How well do first-principles methods describe ReTeS (F-43m)?

### Volume
| source | value | notes |
|---|---|---|
| experiment | 21.19 Å³/atom | diffraction |
| experiment | 21.11 Å³/atom | 296 K, diffraction |
| PET-OMAD-S (machine-learned potential) | 21.09 Å³/atom | calculated |
| PBE | 21.99 Å³/atom | calculated |
| LDA | 20.65 Å³/atom | calculated |
| HISS | 21.05 Å³/atom | calculated |
| MACE-MPA-0 (machine-learned potential) | 21.88 Å³/atom | calculated |
| PBEsol | 21 Å³/atom | calculated |
| SevenNet-l3i5+D3(BJ) (machine-learned potential) | 20.84 Å³/atom | calculated |
| revPBE | 22.48 Å³/atom | calculated |
| PET-MAD-S 1.6 (machine-learned potential) | 21.32 Å³/atom | calculated |
| PET-OMat-S (machine-learned potential) | 21.77 Å³/atom | calculated |
| r²SCAN+rVV10 | 21.32 Å³/atom | calculated |
| HSE06 | 21.29 Å³/atom | calculated |
| vdW-DF3-opt2 | 21.36 Å³/atom | calculated |
| r2SCAN | 21.69 Å³/atom | calculated |

### Lattice constant a
| source | value | notes |
|---|---|---|
| experiment | 10.044 Å | 296 K, diffraction |
| experiment | 10.057 Å | diffraction |
| PBE | 10.18 Å | calculated |
| PBEsol | 10.03 Å | calculated |
| r2SCAN | 10.14 Å | calculated |